Simulation summary

* Cu1 K1 S4 Tb2 (Cmcm, orthorhombic): DFT-r2SCAN heat of formation -1.94 eV atom⁻¹
* silver tetrathiophosphate (Pmn21, orthorhombic): DFT-HSE06 heat of formation -0.28 eV atom⁻¹
* Ag8 Ge1 S6 (Pna21, orthorhombic): DFT-HSE06 heat of formation -0.24 eV atom⁻¹; vs experiment: formation enthalpy -287.9 kJ/mol (powder, 298 K, EMF with Ag4RbI5 solid electrolyte)
* Dy3Ir3Ga8 (Immm): DFT-r2SCAN heat of formation -0.75 eV atom⁻¹
* As5 Cu6 Sr2 (I4/mmm, tetragonal): DFT-r2SCAN heat of formation -0.46 eV atom⁻¹
* In2 La1 Ni3 (P-62m, hexagonal): DFT-r2SCAN heat of formation -0.34 eV atom⁻¹
* Ag2 Al1 B1 S4 (I-4, tetragonal): B3LYP heat of formation -0.67 eV atom⁻¹
* Cu6 Lu1 O8 (Fm-3m, cubic): r2SCAN+U+rVV10 heat of formation -1.25 eV atom⁻¹
* magnesium silver antimonide (I-4c2, tetragonal): r2SCANh heat of formation -0.29 eV atom⁻¹
* Nd5 Ni1 S4 (C2/m, monoclinic): DFT-r2SCAN heat of formation -1.88 eV atom⁻¹
* Mo1 Ta2 Te6 (C2/m, monoclinic): r2SCAN+D4 heat of formation -0.37 eV atom⁻¹
* LiAgIn2S4 (I-4): r2SCAN+rVV10 heat of formation -0.84 eV atom⁻¹
* Al15 As4 Sb12 W1 (R3m, rhombohedral): r2SCAN+rVV10 heat of formation -0.18 eV atom⁻¹
* Au3 Ba3 Zn2 (Cmcm, orthorhombic): DFT-PBEsol heat of formation -0.54 eV atom⁻¹
* cobalt niobate (P42/mnm, tetragonal): DFT-HSE06 heat of formation -2.49 eV atom⁻¹
* Ba2 Mo1 N3 (Cmce, orthorhombic): DFT-r2SCAN heat of formation -1.00 eV atom⁻¹
* Os1 Si1 Zr1 (P-62m, hexagonal): DFT-r2SCAN heat of formation -0.90 eV atom⁻¹
* RbBaPO4 (Pnma): DFT-r2SCAN heat of formation -2.88 eV atom⁻¹
* Te2 Y3 (C2/m, monoclinic): r2SCAN+rVV10 heat of formation -1.14 eV atom⁻¹
* Nb14 S5 (Pnma, orthorhombic): DFT-PBEsol heat of formation -0.66 eV atom⁻¹
* Ag3 As2 K3 (R-3m, rhombohedral): r2SCAN+rVV10 heat of formation -0.42 eV atom⁻¹
* O6 Rh1 Sr2 Ta1 (I4/m, tetragonal): r2SCANh heat of formation -2.78 eV atom⁻¹
* Ca1 Ni1 Si3 (Cmmm, orthorhombic): DFT-r2SCAN heat of formation -0.49 eV atom⁻¹
* Ni31 Si12 (P321, trigonal): DFT-PBEsol heat of formation -0.55 eV atom⁻¹; vs experiment: formation enthalpy -1850 kJ/mol, or -0.4459 eV/atom
* Cs1 Cu3 O2 (P-3m1, trigonal): DFT-r2SCAN heat of formation -0.82 eV atom⁻¹
* Cs1 Dy1 S2 (P63/mmc, hexagonal): r2SCAN+rVV10 heat of formation -2.18 eV atom⁻¹
* Ga1 Ni1 O3 (P-1, triclinic): r2SCAN+U heat of formation -1.50 eV atom⁻¹
* Cd8 Hf1 Hg3 Se12 (P1, triclinic): r2SCAN+rVV10 heat of formation -0.60 eV atom⁻¹
* Fe1 Ni5 (C2/m, monoclinic): DFT-r2SCAN heat of formation -0.05 eV atom⁻¹
* Al1 Mn6 Rh5 (Cmmm, orthorhombic): DFT-r2SCAN heat of formation -0.51 eV atom⁻¹
* LiMgPdSn-type MnFeCoGa: DFT-r2SCAN heat of formation -0.07 eV atom⁻¹
* Ba1 N20 Nb15 (Cm, monoclinic): DFT-r2SCAN heat of formation -1.07 eV atom⁻¹